Within PBE, antifluorite Li2Te (at 0.5 GPa) is found to have a hole effective mass m_h* harmonically averaged over directions of 0.463 mₑ.
GaAlAs2 (Cm) (+1.6% uniaxial strain along [100]) was studied in TPSS, where its calculated smallest direct gap equals 1.216 eV.
Ru5Si3 (Pbam) (uniaxial ε_[001] = +2.4%, ε_⊥ = 0) was studied in LDA, where its nearest-neighbor distance averaged over all atoms equals 2.424 Å, its shortest center-to-vertex distance in the Si coordination polyhedron equals 2.361 Å and its longest Si–neighbour distance in the first coordination sphere equals 3.076 Å.
PtNi3Ge2Si2 (Pm) (-0.5% uniaxial strain along [010]) was studied in SevenNet-0 (machine-learned potential), where its volume equals 13.7 Å³/atom.
GeMoPd (P-62m) ((10-10) in-plane biaxial strain of +3%) was studied in PBE, where its lattice parameter c equals 4.051 Å, its crystallographic density D_x equals 9.574 g/cm^3, its nearest-neighbor distance averaged over all atoms equals 2.509 Å, its shortest center-to-vertex distance in the Ge coordination polyhedron equals 2.398 Å, its longest Ge–neighbour distance in the first coordination sphere equals 2.710 Å and its strain perpendicular to the (10-10) plane equals -3.054 %.
Ba3SnTi2O9 (P4/mmm) (at 16 GPa) was studied in PBE, where its average electron effective mass equals 0.62 mₑ.
Within r2SCAN, ordered Mg0.6Zn0.4S (I4/mmm) (remark: without LO-TO splitting) is found to have a highest Γ-point phonon frequency of 335 1/cm.
Measurements on unstrained AlC2Ta3 (MAX phase, P63/mmc) find a = 3.09, c = 19.15 Å. Measurements on unstrained AlC2Ta3 (P63/mmc) find a density of 12.2 g/cm³ (theoretical density from lattice parameters). Within PBEsol, AlC2Ta3 MAX phase ((10-10) in-plane biaxial strain of -1.5%) is found to have a lattice parameter c of 18.86 Å, a crystallographic density D_x of 12.85 g/cm^3, a nearest-neighbor distance averaged over all atoms of 2.272 Å, a shortest center-to-vertex distance in the Al coordination polyhedron of 2.801 Å, a longest Al–neighbour distance in the first coordination sphere of 3.085 Å and a strain perpendicular to the (10-10) plane of 0.901 %.
HfPtSe4 (P2/m) was studied in HSEsol, where its calculated bandgap energy equals 0.65 eV.
In the lab, unstrained CsBr (Pm-3m) shows a highest zone-centre phonon of 76.39 cm⁻¹ (measured phonon dispersion). rock-salt CsBr (Fm-3m) (-1.5% biaxial strain in the (001) plane) was studied in r2SCAN (remark: without LO-TO splitting), where its highest Γ-point phonon frequency equals 84 1/cm.
MgO4S (Cmcm) was studied in SCAN, where its average electron effective mass equals 0.49 mₑ.
Within MEAM (force field), wurtzite AlN (P63mc) (+1% uniaxial strain along [0001]) is found to have an energy difference ΔE with respect to the unstrained lattice of 0.791 meV/atom and a uniaxial stress (+ tensile, − compressive) of 2.464 GPa.